DFT results

monoclinic AgCNS, -1.5% uniaxial strain along [100] by evGW0@r2SCAN => calculated electronic band gap 3.95 eV [lab value: AgCNS (C2/c): band gap = 3.4 eV (powder, nanostructure, diffuse reflectance)]